DFT results

Calculations on C54 NbSi2 with r²SCAN yield a density of states within about 0.2 eV of the Fermi level of 0.268 states/eV per atom, a Drude plasma energy (mean over directions) of 3.692 eV and a resistivity times mean free path, ρλ (mean over directions) of 21.16 10⁻¹⁶ Ω m². In experiments on NbSi2 (P6222), the plasma energy is 2.3 eV (optical). Calculations on CsCl-type AlRu with r²SCAN yield a volume of 13 Å³ per atom. Experiment gives it a volume of 13.39 Å³/atom (diffraction). With SevenNet-0 (machine-learned potential), we obtain for GaAlP2 (P-4m2) a volume of 21 Å³ per atom. With LDA, we obtain for FeP2 (#58) (constrained to the RuP2 lattice) a calculated band gap of 0.2 eV. In the lab, unstrained FeP2 (Pnnm) shows a band gap of 0.37 eV. Calculations on Ca3Li (#221) with GGA-PBEsol (remark: doubtful: the cell and its end members may not have kept one structure) yield an energy of mixing from Ca and Li in the Fm-3m structure of 56.38 meV/atom. With WC, we obtain for KCsF2 (#123) (remark: doubtful: it includes the strain energy of another functional's geometry) an energy of mixing from CsF and KF in the Fm-3m structure of 48.57 meV/atom. Calculations on InAg2Hf (#225) with LDA yield a bulk modulus of 138 GPa. Calculations on hawleyite (CdS) with PBEsol on HSE06 bands + spin-orbit coupling yield an electron mobility at 300 K (mean over directions) of 383.9 cm²/(V s) and a hole mobility at 300 K (mean over directions) of 29.18 cm²/(V s). As measured, CdS (F-43m) has an electron mobility of 20 cm²/(V s) (sphalerite). As measured, CdS (P63mc) has a hole mobility of 0.005 m²/(V s) (300 K, pure). Calculations on RuTiWTa (#216) (constrained to the TaWMoRu lattice) with r²SCAN yield a calculated band gap of 0.0 eV. Calculations on NaCl-type BaTe (at p = 3 GPa) with GGA-PBEsol yield a lattice constant a of 6.770 Å, a density of 5.671 g/cm³, a mean distance to the nearest neighbour of 3.385 Å, a shortest distance from Ba to its first shell of neighbours of 3.385 Å, a longest distance from Ba to its first shell of neighbours of 3.385 Å and a change in volume of -7.529 %. In experiments on BaTe (Fm-3m) at ambient pressure, the density is 5.13 g/cm³ (298 K). In experiments on BaTe (cF8, Fm-3m) at ambient pressure, a = 7 Å. With GGA-PBEsol, we obtain for KO3Cl phase II (#160) a density of 2.507 g/cm³, a mean distance to the nearest neighbour of 1.770 Å, a lattice constant a of 5.715 Å, a lattice constant c of 8.609 Å and a mean distance from the Cl site to its 3 nearest neighbours of 1.503 Å. When KO3Cl (P21/m) is measured, the density is 2320 kg/m³ (298 K). With GGA-PBEsol, we obtain for CaF2 (#225) (at p = 20 GPa) a lowest optical phonon at the zone centre (negative if imaginary) of 367.4 cm⁻¹, a mean lattice thermal conductivity at 300 K of 32.87 W/(m K) and a mean lattice thermal conductivity at 300 K with a single isotope of each element of 33.35 W/(m K). Experiment gives CaF2 (cubic, Fm-3m) at ambient pressure a thermal conductivity of 9.71 W/(m K) (single crystal, 309 K). Calculations on scheelite WCaO4 with GGA-PBEsol yield an elastic constant C33 of 128.5 GPa, an elastic constant C44 of 28.00 GPa, a Poisson's ratio (Hill average) of 0.342, a longitudinal speed of sound in a polycrystal of 4.394 km/s, a transverse speed of sound in a polycrystal of 2.151 km/s and an elastic Debye temperature of 307.2 K. As measured, WCaO4 (I41/a) has a C33 of 125 GPa (scheelite, single crystal, 298 K), a C44 of 34 GPa (single crystal, 293 K), a Poisson's ratio of 0.29, a longitudinal speed of sound of 4.616 km/s (tetragonal, 293 K, Hill average of measured adiabatic single-crystal elastic constants), a transverse speed of sound of 2.472 km/s (tetragonal, 293 K, Hill average of measured adiabatic single-crystal elastic constants) and a Debye temperature of 246.5 K (from elastic constants extrapolated to 0 K, counting 2 ions (Ca, WO4) per formula unit). With r2SCAN+SOC, we obtain for WTiC (#156) a calculated band gap of 0.0 eV. Calculations on CdCa (#166) with optB88-vdW yield a volume of 28 Å³ per atom. Calculations on Bi2La3Sr (#71) with SevenNet-0 (machine-learned potential) yield a bulk modulus of 40 GPa. Calculations on zinc-blende AlSb (biaxial ε_∥ = +1.5%, (110) plane) with GGA-PBEsol yield a volume of 30 Å³ per atom. As measured, unstrained AlSb (F-43m) has a volume of 28.86 Å³/atom (diffraction). Calculations on SnGaSrH (#156) (constrained to the BaGaSnH lattice) with LDA (remark: doubtful: the gap is so narrow that the bands may be crossed or inverted) yield a calculated smallest direct gap of 0.099 eV. With GGA-PBEsol, we obtain for fluorite-type SrCl2 (#225) (at p = 0.5 GPa) a lattice constant a of 6.885 Å, a density of 3.226 g/cm³, a mean distance to the nearest neighbour of 2.981 Å, a shortest distance from Sr to its first shell of neighbours of 2.981 Å, a longest distance from Sr to its first shell of neighbours of 2.981 Å and a change in volume of -1.258 %. Experimentally, SrCl2 (C1 (fluorite or antifluorite type), Fm-3m) at ambient pressure has a = 6.98 Å. Experimentally, SrCl2 (Fm-3m) at ambient pressure has a density of 3.05 g/cm³ (given as specific gravity). Calculations on AlCo (#198) (constrained to the PtAl lattice) with r²SCAN yield a density of states within about 0.2 eV of the Fermi level of 0.876 states/eV per atom, a spin polarisation near the Fermi level of -75.40 % and a largest spin moment on one atom of 1.340 μB. With GGA-PBEsol, we obtain for 2H-GaAgO2 a volume of 12 Å³ per atom. When GaAgO2 (Pna21) is measured, the volume is 13.59 Å³/atom (293 K, diffraction). With GGA-PBEsol, we obtain for delafossite CuRhO2 (R-3m) (-0.8% biaxial strain in the (0001) plane) a volume of 12 Å³ per atom. In experiments on unstrained CuRhO2 (R-3m), the volume is 11.71 Å³/atom (diffraction). Calculations on wurtzite BeO (#186) with GGA-PBEsol yield a shear modulus (Hill average) of 154.1 GPa, a Young's modulus (Hill average) of 374.6 GPa, an elastic constant C11 of 437.7 GPa, an elastic constant C12 of 127.3 GPa and an elastic constant C13 of 91.28 GPa. In experiments on it, the shear modulus is 165.33 GPa (wurtzite, 298 K, Hill average from single-crystal constants, ultrasonic pulse), the Young's modulus is 300 GPa (ceramic of density 2.80), the C11 is 460.6 GPa (bromellite, single crystal), the C12 is 126.5 GPa (wurtzite, 298 K, ultrasonic) and the C13 is 88.48 GPa (wurtzite, single crystal, 298 K, adiabatic). With GGA-PBE, we obtain for rock-salt LiCl (Fm-3m) a volume of 17 Å³ per atom. Measurements on it find a volume of 17.00 Å³/atom (diffraction). With HSE, we obtain for rock-salt BaS (Fm-3m) (+2.4% biaxial strain in the (001) plane) a calculated smallest direct gap of 3.313 eV. As measured, unstrained BaS (NaCl structure, Fm-3m) has a smallest direct gap of 3.94 eV (2 K, at X). With PET-OMat-S (machine-learned potential), we obtain for hexagonal LaCl3 a volume of 27 Å³ per atom. With MACE-MPA-0 (machine-learned potential), we obtain for Ru2GeHf (P4/mmm) a volume of 15 Å³ per atom. Calculations on wurtzite BP (biaxial ε_∥ = +2%, (0001) plane) with GFN1-xTB (tight binding) yield an energy relative to the unstrained cell of 12.21 meV/atom and a mean in-plane stress, positive in tension of 7.846 GPa. With PBE+D4+U, we obtain for ZnO (F-43m) a volume of 11 Å³ per atom. In experiments on ZnO (P63mc), the volume is 11.80 Å³/atom (diffraction). Calculations on dhcp La with PET-OMAD-S (machine-learned potential) (remark: doubtful: it relaxed to a cell whose proportions differ from the given one's by over 8%; without LO-TO splitting) yield a highest zone-center phonon of 57 cm⁻¹. With GGA-PBEsol, we obtain for rock-salt SrS (#225) a calculated band gap of 2.3 eV. As measured, it has a band gap of 4.1 eV. With LDA, we obtain for NiMgP (#216) a bulk modulus of 126 GPa.